[HSE06+D3(BJ)] VNbTa₂O₁₀ (space group Pm), neutral niobium-on-tantalum antisite defect (Nb_Ta) (site 1 of 2), supercell size: 28 atoms: theoretical largest Eg near the Fermi energy = 2.837 eV, theoretical occupied-unoccupied gap = 2.837 eV
[HSEsol] Sn₃MgO₄ (space group I4mm): theoretical largest Eg near the Fermi energy = 1.928 eV, theoretical occupied-unoccupied gap = 1.928 eV
[PBE0] N-phase NbNaO₃: theoretical largest Eg near the Fermi energy = 5.091 eV, theoretical occupied-unoccupied gap = 5.091 eV [experimental value: NbNaO3 (Pbcm): band gap 3.48 eV]
[DFT-LDA] NaPF₆ (space group R-3), neutral sodium vacancy (VNa), supercell size: 32 atoms: theoretical largest Eg near the Fermi energy = 7.196 eV, theoretical occupied-unoccupied gap = 0.000 eV
[r2SCAN+D3(BJ)] ordered MoS₁.₅Se₀.₅ (space group P-3m1): theoretical largest Eg near the Fermi energy = 0.432 eV, theoretical occupied-unoccupied gap = 0.432 eV [experimental value: MoS1.5Se0.5 (alloy, P63/mmc): optical gap 1.79 eV (1 layer, photoluminescence)]
[HSE06@PBE] GaInO₃ (space group R3c): theoretical largest Eg near the Fermi energy = 3.557 eV, theoretical occupied-unoccupied gap = 3.557 eV [experimental value: GaInO3 (β-Ga2O3 type, C2/m): band gap 3.3 eV (approximate)]
[GGA-PBE] AlP (space group Imm2), biaxially strained by -1% in the (110) plane: theoretical largest Eg near the Fermi energy = 1.456 eV, theoretical occupied-unoccupied gap = 1.456 eV [experimental value: unstrained AlP (sphalerite, F-43m): band gap 2.5 eV (298 K)]
[PBE0] Sn₃N₄ (space group P31c): theoretical largest Eg near the Fermi energy = 2.236 eV, theoretical occupied-unoccupied gap = 2.236 eV [experimental value: Sn3N4 (Fd-3m): band gap 1.6 eV (powder, soft X-ray absorption and emission spectroscopy)]
[HSE06@PBE] wurtzite AlN (space group P63mc), neutral H interstitial, 48-atom cell: theoretical largest Eg near the Fermi energy = 2.434 eV, theoretical occupied-unoccupied gap = 2.172 eV, total spin magnetic moment of the cell = 1 Bohr magnetons, largest atomic spin magnetic moment = 0.186 Bohr magnetons [experimental value: undoped AlN (wurtzite, P63mc): band gap 6.2 eV (298 K)]
[r²SCAN] MoSeTe (space group P-6m2): theoretical largest Eg near the Fermi energy = 0.589 eV, theoretical occupied-unoccupied gap = 0.589 eV
[PBE+D3] ordered Mg₀.₂₅Cd₀.₇₅S (space group Amm2): theoretical largest Eg near the Fermi energy = 1.441 eV, theoretical occupied-unoccupied gap = 1.441 eV
[HSE06@PBE] ordered Hf₀.₅Zr₀.₅O₂ (space group Pc), neutral hafnium-on-zirconium antisite defect (HfZr), supercell size: 24 atoms: theoretical largest Eg near the Fermi energy = 6.038 eV, theoretical occupied-unoccupied gap = 6.038 eV